DFT results

* SiSe2 [No. 182]: r2SCAN average electron effective mass 0.23 m₀
* C6H18SSi2 [No. 15], P = 8 GPa: EV93 average electron effective mass 0.73 m₀
* wurtzite ZnSe [P63mc], +3% uniaxial strain along [11-20], other dimensions held: HSE06 average electron effective mass 0.13 m₀ [experiment: unstrained ZnSe (F-43m): electron mass 0.13 m_e]
* Mg2Ga2O5 [No. 194], using the Mg2In2O5 cell parameters: HSE06 average electron effective mass 0.26 m₀
* C6H2Br2N2O [No. 19], P = 1 GPa: BLYP+D3(BJ) average electron effective mass 3.86 m₀
* CsGeBiI6 [P312]: HSE06 average electron effective mass 0.61 m₀
* cubic double perovskite Ba2ZnWO6, using the Sr2ZnWO6 cell parameters: r2SCAN average electron effective mass 1.50 m₀
* Cd6HgSe7 [No. 160]: r2SCAN average electron effective mass 0.07 m₀
* CsRbNaAs [No. 186], P = 4 GPa: PBEsol average electron effective mass 0.17 m₀
* C9H5N [P-1], at 1.5 GPa: r2SCAN+D3(BJ) (remark: doubtful) average electron effective mass 2.54 m₀
* Ga2SiGeO6 [P31m], at 12 GPa: mBEEF average electron effective mass 0.37 m₀
* C18H12N4 [No. 2]: r2SCAN+D3(BJ) average electron effective mass 1.36 m₀
* InGeS3 [No. 162]: r2SCAN+D3(BJ) average electron effective mass 0.21 m₀
* Hg2Be3Se3Te2 [No. 8], uniaxial strain ε = +2% along [010]: PBEsol average electron effective mass 0.12 m₀
* N [P42/mnm], at 1 GPa: rVV10 average electron effective mass 1.09 m₀
* Li3SbO4 [P-43n]: vdW-DF3-opt2 average electron effective mass 0.51 m₀